r2SCAN predicts that a statistically disordered mixed crystal of Nb2.25Mo0.75B2 (P4/mbm) has an energy of formation of -0.7 eV/atom. r2SCAN+U+rVV10 predicts that IrMnCl6 (C2) has an energy of formation of -1.0 eV/atom. r2SCAN+rVV10 gives VAlTe2O8 (P21/c) an energy of formation of -2.0 eV/atom. r2SCAN gives a statistically disordered mixed crystal of CuAlxB1−xSe2 (x = 0.643) (I-42d) an energy of formation of -0.5 eV/atom. r2SCAN+rVV10 predicts that a statistically disordered mixed crystal of GexPt1−xTe (x = 0.633) (Fm-3m) has an energy of formation of -0.1 eV/atom. r2SCAN+rVV10 predicts that a random alloy of Hg0.971Sr0.029Se (F-43m) has an energy of formation of -0.3 eV/atom. r2SCAN predicts that Ru3Sn7 (Im-3m) has an energy of formation of -0.2 eV/atom. r2SCAN+rVV10 predicts that NaAg2RuBr8 (P2/m) has an energy of formation of -0.6 eV/atom. r2SCAN+rVV10 gives SnGe6Se8 (R-3) an energy of formation of -0.2 eV/atom. r2SCAN+rVV10 predicts that monoclinic MnSb2S4 (C2/m) has an energy of formation of -0.5 eV/atom. r2SCAN gives a statistically disordered mixed crystal of YNbxTa1−xO4 (x = 0.9) (C2/c) an energy of formation of -3.5 eV/atom. r2SCAN gives a statistically disordered mixed crystal of Zn(AlxGa1−x)2O4 (x = 0.75) (Fd-3m) an energy of formation of -2.7 eV/atom. r2SCAN gives B20 GaPd an energy of formation of -0.7 eV/atom. When it is measured, the formation enthalpy is -143 kJ/mol, or -0.742 eV per atom (give or take 0.024, by high-temperature direct synthesis calorimetry). r2SCAN+rVV10 gives HfTeSe (C2/m) an energy of formation of -1.3 eV/atom. r2SCAN gives a statistically disordered mixed crystal of RuxMn1−xSi (x = 0.25) (P213) an energy of formation of -0.4 eV/atom. r2SCAN+rVV10 gives GeVSe4 (P2/m) an energy of formation of -0.5 eV/atom. r2SCAN+U gives CeGaO3 (cerium gallate) (Pnma) an energy of formation of -3.0 eV/atom. r2SCAN+rVV10 gives a random alloy of Cu2CdGeTe2Se2 (I-42m) an energy of formation of -0.3 eV/atom. r2SCAN+U gives a statistically disordered mixed crystal of LaTixCr1−xO3 (x = 0.25) (Pnma) an energy of formation of -3.3 eV/atom. r2SCAN+U gives CrAg3F7 (Cm) an energy of formation of -1.9 eV/atom. r2SCAN+rVV10 gives Nb5Se8 (C2/m) an energy of formation of -1.0 eV/atom. r2SCAN+rVV10 gives LiI·2H2O (P-1) an energy of formation of -1.2 eV/atom. In experiments on LiI(H2O)2 (phase not stated), the formation enthalpy is -213.03 kcal/mol, or -1.1547 eV/atom (298 K). r2SCAN predicts that a statistically disordered mixed crystal of BaxCa1−xO (x = 0.754) (Fm-3m) has an energy of formation of -2.8 eV/atom. r2SCAN predicts that a statistically disordered mixed crystal of YxSn1−xMgCu4 (x = 0.75) (F-43m) has an energy of formation of -0.2 eV/atom.